DFT results

Within RPBE, a rutile-type silica(100) slab (10.6 Å slab) is found to have an ionisation energy of 8.51 eV. Experiment gives SiO2 (amorphous) an ionisation energy of 9.4 eV.
Pt12Pd2Au (C2/m, #12) was studied in EAM (force field), where its atomic volume equals 15.1 Å^3/atom.
A sheet of 3R-MoS2 (R3m) (2 layers) was studied in SCAN (remark: doubtful), where its ionisation energy equals 5.65 eV. In the lab, MoS2 (2H monolayer, P63/mmc) shows an ionisation energy of 6.02 eV (monolayer, UPS).
ordered Ga0.5Al0.5P0.625As0.375 (P1, #1) was studied in PBE, where its unit-cell edge length a equals 3.957 Å, its length of lattice vector b equals 6.847 Å and its c equals 13.11 Å.